Calculated properties

formula; symmetry; case; measured; method; remark; result
Ni3Cu3Sn2; Pm; -; -; rVV10; doubtful: it includes the strain energy of another functional's geometry; formation enthalpy -0.03 eV/atom
B-tantalum pentoxide (001); C2/c, No. 15; 8.0 Å slab; Ta2O5 (phase not stated): electron affinity = 3.3 eV; SCAN; -; electron affinity 5.32 eV
cupric oxide (CuO); -; (101) slab, with a thickness of about 8 Å; -; DFT-r2SCAN; -; density of states within about 0.2 eV of the Fermi energy 0.678 states/eV per atom
Ag3In; P-3m1; (10-10) surface, 10.4 Å film; -; rev-vdW-DF2; doubtful: it includes the strain energy of another functional's geometry; surface energy 0.62 J/m²
beta-tin silicon (001); -; 10.6 Å slab; Si (Fd-3m): surface energy = 1.24 J/m²; DFT-PBEsol; -; surface energy 0.99 J/m²
SiTe2; P-3m1; sheet, 1 layer; -; DFT (LDA); -; work function φ 5.04 eV
NbSi3C4; P3m1, No. 156; boron replacing carbon (site 2 of 4), 1 out of 16; -; DFT-PBE; -; substitutional energy 1.13 eV
rutile (titanium dioxide); -; (100)-oriented surface, 13.9 Å slab; TiO2 (P42/mnm): ionisation energy = 7.67 eV (single crystal, (110) face, UPS work function plus XPS valence-band edge); WC; -; E_vac − E_VBM 7.46 eV
zirconium disilicide (ZrSi2); Cmcm, No. 63; (001)-oriented surface, 9.1 Å slab; -; DFT-PBEsol; doubtful; density of states within about 0.2 eV of the Fermi energy 0.325 states/eV per atom
ZnSnSeTe (11-20); R3m, No. 160; 4.1 Å slab; -; DFT-PBE; -; surface energy 0.12 J/m²
alpha-cristobalite GeO2; P41212; (001) surface, 10.8 Å film; -; DFT-r2SCAN; -; E_vac − E_VBM 8.33 eV
ordered Cd0.25Zn0.75S; -; (11-20) slab, film thickness ~8 Å, plane indexed on the ordered lattice, O replacing the outermost S atoms; -; HSE06@PBE; -; electron affinity 3.78 eV
Co2Mn (0001); P-3m1, No. 164; 11.9 Å slab; -; DFT-r2SCAN; doubtful; density of states within about 0.2 eV of the Fermi energy 1.498 states/eV per atom
sodium nitrite (NaNO2); Imm2, No. 44; (110)-oriented surface, 14.8 Å slab; -; HSE06@PBE; -; E_vac − E_VBM 6.99 eV
Zn2NaKF6; Fm-3m, No. 225; -; -; vdW-DF-C09; -; bulk modulus B0 82 GPa
C15 Zn2Hf; Fd-3m, No. 227; tantalum replacing hafnium, x_Ta = 12.5%; -; DFT-r2SCAN; -; "cell length a 7.249 Å; average bond length at the dopant site (16 nearest neighbors) 3.016 Å; change in average atomic volume -1.187 %"
Fe6RuOsC8; R3, No. 146; -; -; PET-OMat-S (machine-learned potential); -; "single-crystal elastic constant C44 99.97 GPa; maximum zone-centre phonon frequency ω_max of the modelled cell 818.1 cm-1; RuFe3C4–OsFe3C4 mixing energy (R3 endmembers as reference) 0.260 meV per atom"
zirconium disulfide (ZrS2); -; neutral zirconium-site vacancy in a sheet, 36-atom supercell, S-rich conditions; -; DFT-PBEsol; -; formation enthalpy 2.32 eV
Hf6C5; C2/m, No. 12; boron replacing carbon (site 3 of 3), 1 out of 15; -; DFT-r2SCAN; -; density of states within about 0.4 eV of the Fermi energy 0.208 states/eV per atom
hafnium carbide (HfC); P63/mmc, No. 194; (0001)-oriented surface, 11.6 Å slab; -; DFT-PBE; -; theoretical band-gap energy 0.36 eV
ordered InP0.6Sb0.4 (100); I-4m2, No. 119; 4.3 Å slab; -; DFT-PBEsol; -; electron affinity 3.80 eV
silver bifluoride (AgHF2); R-3m, No. 166; (10-10)-oriented surface, 7.8 Å slab; -; PBE+D4; -; electron affinity 5.49 eV
ordered Ga0.5Al1.5O3; R3, No. 146; nitrogen replacing oxygen (site 1 of 2), 1 out of 24; -; PBE+D3(BJ); -; "net spin magnetisation per cell 1 μB; largest atomic spin magnetic moment 0.848 μB"
cadmium oxide (CdO); F-43m, No. 216; (110)-oriented surface, 3.5 Å slab; bulk CdO (rocksalt, Fm-3m): smallest direct gap = 2.3 eV (optical band gap); DFT-HSE06; -; theoretical direct band gap 2.203 eV
BaSr3Mg2P3Cl3; Cm; -; -; DFT-PBEsol; -; cell volume per atom 29.0 Å3/atom
WMo; Imma; (001) surface, 8.9 Å film; -; DFT-PBEsol; -; work function φ 4.82 eV
TiSrGeO5; P21/c, No. 14; neutral oxygen-site vacancy (site 4 of 5), supercell of 32 atoms; -; RPBE; -; "net spin magnetisation per cell 2 μB; largest atomic spin magnetic moment 0.667 μB"
α-Zr; P63/mmc; -; a = 3.23, c = 5.14 Å (α); DFT-PBEsol; -; "cell length a 3.181 Å; cell parameter along the c axis 5.124 Å"
yttrium tantalate (YTaO4); P21/c, No. 14; -; YTaO4 (M' monoclinic, P2/c): formation enthalpy = -2067 kJ/mol, or -3.571 eV/atom (powder, 298 K, oxide melt solution calorimetry with literature oxide enthalpies); DFT-PBE; -; formation enthalpy -3.27 eV/atom
zinc metasilicate (ZnSiO3); C2/m, No. 12; neutral zinc-site vacancy, supercell of 30 atoms; -; HSE03; -; "theoretical widest DOS gap near the Fermi level EF 3.652 eV; theoretical energy of the lowest unoccupied state relative to the highest occupied state 0.000 eV; net spin magnetisation per cell 2 μB; largest atomic spin magnetic moment 0.460 μB"
ordered Cd0.2Zn0.8O; Cm, No. 8; neutral oxygen-site vacancy (site 3 of 5), 30-atom supercell, referenced to the pure elements; -; MACE-MPA-0 (machine-learned potential); -; formation enthalpy 3.27 eV
In4PAs3; R3m; S substituting for As (site 1 of 3), 1 in 12; -; PBE+D3(BJ); doubtful: it includes the strain energy of another functional's geometry; substitutional energy -0.46 eV